Mn2O3 [R-3], biaxially strained by -2% in the (0001) plane
functional: DFT (LDA)
maximum local spin moment: 4.905 μB
observed: unstrained Mn2O3 (Pbca): ordered moment = 3.1 μB (for Mn, 2 K, neutron powder diffraction)